Task: estimate the PBEsol result for damiaoite (PtIn₂).
Answer: V/N 21.6 Å^3/atom
Experimentally, it has a volume of 21.48 Å³/atom (diffraction).

Task: estimate the PBEsol result for Mo_Nb in Cu₃Nb₂O₈ [P1̄] (1 out of 4) (remark: not the ground state).
Answer: N(E) within ~0.4 eV of E_F 0.288 states/eV per atom, spin polarisation of the electronic states near the Fermi level -44.50 %, total spin magnetic moment of the cell 4.961 Bohr magnetons and largest single-site spin moment (m_max) 0.565 Bohr magnetons

Q: What does r2SCAN give for the Ti₃CrRu₄(110) surface [P4/mmm] (10.7 Å thick film)?
A: The total magnetic moment per atom is 0.31 μB/atom.

Task: estimate the PBEsol result for neutral Rh_V (site 2 of 4) in V₁₅Rh [Pm3̄m] (32-atom supercell, Rh-rich conditions).
Answer: ΔE_f -1.71 eV

Q: What does HSE06 give for an ultrathin sheet of SnMoSe₄ [Cm] (1 ML)?
A: The computed electronic band gap is 0.00 eV.

Task: estimate the PET-MAD-S 1.6 (machine-learned potential) result for the Sr₄Cu₂Al₃(110) surface [C2/m] (7.8 Å thick film).
Answer: surface energy per unit area 0.71 J/m2

Q: What does HSE12s give for Cu_Zn (site 2 of 2) in HZn₂BO₄ [P2₁] (1 out of 8)?
A: The computed widest band gap in the vicinity of the Fermi level is 4.838 eV, the computed gap between the highest occupied and lowest unoccupied levels is 4.838 eV, the total spin magnetic moment of the cell is 1 Bohr magnetons and the largest single-site spin moment (m_max) is 0.851 Bohr magnetons.
In experiments on undoped HZn2BO4 (P21), the band gap is 5.33 eV (powder, 295 K, diffuse reflectance).

Task: estimate the r2SCAN result for Zn_Ge in CoNi₅Ge₂ [Pbam] (1 out of 8) (remark: doubtful).
Answer: largest single-site spin moment (m_max) 1.340 Bohr magnetons

Q: What does r2SCAN give for the MgSc₄PtCu₂(101̄0) surface [R3̄m] (5.4 Å thick film)?
A: The E_vac − E_F is 3.35 eV.

Task: estimate the HSE12s result for the (110) surface of MgCdTe2 [Pmc21] (15.8 Å film).
Answer: ionization energy 6.10 eV

Q: What does HSE06 give for the Sr₃Al₂SnGe(100) surface [Imm2] (10.8 Å thick film) (remark: doubtful: it includes the strain energy of another functional's geometry)?
A: The surface energy per unit area is 0.91 J/m2.

Task: estimate the PBEsol result for TaNbVW [F4̄3m].
Answer: enthalpy of formation -0.01 eV/atom

Task: estimate the optPBE-vdW result for CaBe2Ge2-type CeNi₂As₂ (remark: doubtful: it includes the strain energy of another functional's geometry).
Answer: enthalpy of formation -0.79 eV/atom

Q: What does AM05 give for the (100) surface of In5P4As [I-4] (14.0 Å film) (remark: doubtful: it includes the strain energy of another functional's geometry)?
A: The surface energy per unit area is 0.81 J/m2.

Q: What does r2SCAN give for a (001) film of Sr3Rh4Zn2 (about 8 Å thick (on the ordered crystal's own axes), with Pd for the outermost Rh) (remark: doubtful)?
A: The N(E) within ~0.2 eV of E_F is 0.718 states/eV per atom.

Q: What does r2SCAN give for the Ru₂Co(112̄0) surface [P6̄m2] (5.3 Å thick film) (remark: doubtful)?
A: The surface energy per unit area is 2.92 J/m2.

Task: estimate the r2SCAN result for a thin film exposing the (100) face of BaAgSb (~7 Å thick, indexed on the ordered crystal's axes, outermost Ag replaced by Li).
Answer: E_vac − E_F 3.14 eV

Task: estimate the PBEsol result for EuCa₂Pb₄ [Immm].
Answer: total magnetic moment per atom 1.00 μB/atom

Task: estimate the r2SCAN result for the TaCo₄Al₅(110) surface [P4/mmm] (4.0 Å thick film).
Answer: surface energy per unit area 2.39 J/m2

Task: estimate the MACE-MPA-0 (machine-learned potential) result for neutral V_Zn in Rb₂CdZn₂S₄ [C2/m] (36 atoms per supercell, pure elements as reference).
Answer: ΔE_f 2.18 eV

Task: estimate the PBEsol result for a thin film exposing the (112̄0) face of Ba₂MgAu₆Al (~10 Å thick, indexed on the ordered crystal's axes, outermost Au replaced by Pt).
Answer: N(E) within ~0.2 eV of E_F 0.327 states/eV per atom

Q: What does HISS give for the K₃H₂F(100) surface [Immm] (5.8 Å thick film)?
A: The computed electronic band gap is 3.74 eV.

Task: estimate the HSE06 result for Ag₂CrO₂ [P3̄m1].
Answer: N(E) within ~0.2 eV of E_F 0.215 states/eV per atom, spin polarisation of the electronic states near the Fermi level 75.22 % and largest single-site spin moment (m_max) 2.555 Bohr magnetons

Task: estimate the HSE06 result for Ca_Ba (10-fold site) in barium iridium trioxide [C2/c] (1 out of 6) (remark: doubtful: it includes the strain energy of another functional's geometry).
Answer: substitution energy E_sub 0.26 eV